Si₂N₂O (disilicon dinitride oxide) (space group Cmc2₁)
functional: HSE06+BSE
refractive index at 589 nm including excitonic effects: 1.895
measured: refractive index 1.85 (sinoite, at 589 nm, greatest principal value)

Mg2SeTe (space group P4/mmm)
functional: vdW-DF2
calculated electronic band gap: 0.63 eV

Sn2Cd2STe2Se (space group Pm), on the lattice of Sn2Ge2STe2Se
functional: DFT-HSE06
calculated electronic band gap: 0.00 eV

Cd₂Si₂AsN₃ (space group C2)
functional: DFT-r2SCAN
remark: doubtful: it relaxed to a cell whose proportions differ from the given one's by over 8%
atomic volume: 15.1 Å^3/atom

Cs2Rb2Br3I (space group Cmmm)
functional: r2SCAN+D3(BJ)-ATM
remark: doubtful: it includes the strain energy of another functional's geometry
formation energy per atom: -2.09 eV atom⁻¹

HgCd₂Sn₂Te₅ (space group Imm2), cell parameters taken from HgPb₂Sn₂Te₅
functional: HISS
remark: doubtful: this method may have relaxed the cell to another structure than the given one
D(E) averaged from about 0.2 eV below to about 0.2 eV above EF: 0.184 states/eV per atom

Ta₂WSiC₄ (space group P3m1), +1.6% biaxial strain parallel to (0001)
functional: DFT-r2SCAN
D(E) averaged from about 0.2 eV below to about 0.2 eV above EF: 0.491 states/eV per atom
strain energy: 6.842 meV per atom
average in-plane stress (tensile positive): 4.942 GPa

SrBiSbSnO₆ (space group R3)
functional: DFT-r2SCAN
formation energy per atom: -1.76 eV atom⁻¹

β-zirconium monosilicide
functional: DFT-PBEsol
formation energy per atom: -1.03 eV atom⁻¹
measured: ZrSi (FeB type, Pnma): formation enthalpy -37 kcal/mol, or -0.802 eV/atom (298 K)

CdPb₃S₃Se (space group Pmmm)
functional: DFT-HSE06
atomic volume: 25.7 Å^3/atom

ordered VSi₀.₇₅Ge₀.₂₅ (space group R3)
functional: DFT-r2SCAN
D(E) averaged from about 0.2 eV below to about 0.2 eV above EF: 0.462 states/eV per atom

ordered CdS₀.₂₅Se₀.₅Te₀.₂₅ (space group Pmm2)
functional: DFT-r2SCAN
conduction-band effective mass: 0.10 mₑ

WV₂C₃ (space group Cm)
functional: DFT-HSE06
calculated electronic band gap: 0.00 eV

ordered Sr₂OI₁.₅Br₀.₅ (space group Cm)
functional: DFT (LDA)
conduction-band effective mass: 0.29 mₑ

Zr₂TiAu (space group P4/mmm)
functional: PBEsol+DMFT
highest long-lived on-site d-electron moment in the paramagnetic (PM) phase: 0.111 Bohr magnetons
instantaneous d-shell moment (maximum over sites): 1.639 Bohr magnetons
quasiparticle mass renormalization: 1.044

BaCdAl₂Si (space group Imm2)
functional: WC
D(E) averaged from about 0.2 eV below to about 0.2 eV above EF: 0.269 states/eV per atom

MnGe (space group P6/mmm), on the lattice of MnSn
functional: DFT-r2SCAN
D(E) averaged from about 0.2 eV below to about 0.2 eV above EF: 0.747 states/eV per atom
spin polarization near the Fermi level: -35.28 %
maximum site-projected spin moment: 3.742 Bohr magnetons
measured: unstrained MnGe (B20, P213): ordered moment 1.81 μB (for Mn, neutron powder diffraction)

MgScNO (space group Pmma)
functional: DFT-PBEsol
bulk modulus: 141 GPa

MgCoO₂ (space group P4/mmm)
functional: DFT-r2SCAN
remark: not the ground state
ρ: 5.112 g/cm3
average distance from each atom to its closest neighbor: 2.090 Å
mean bond length between the Co site and its 6 nearest neighbours: 2.107 Å

Co2Pt2IrAl (space group P4mm)
functional: LDA+SOC
magnetization M: 0.57 μ_B/atom

oP10-chromium tetraboride
functional: optB88-vdW
remark: doubtful: it includes the strain energy of another functional's geometry
formation energy per atom: -0.29 eV atom⁻¹

Zn3STe2 (space group P3m1)
functional: MGGAC
conduction-band effective mass: 0.22 mₑ

MgGeO3 (space group R32)
functional: GW (G₀W₀@HSE06)
calculated minimum vertical band gap: 6.265 eV
measured: MgGeO3 (Pbca): optical gap 5.68 eV (polycrystal, 295 K, diffuse reflectance)

Ti₇MnGe₄ (space group C2/m), -0.8% biaxial strain parallel to (001)
functional: DFT-PBEsol
lattice parameter a: 5.038 Å
cell parameter along the b axis: 13.97 Å
lattice parameter c: 5.107 Å
ρ: 6.307 g/cm3
average distance from each atom to its closest neighbor: 2.536 Å
shortest Mn–neighbor distance in the first coordination shell: 2.513 Å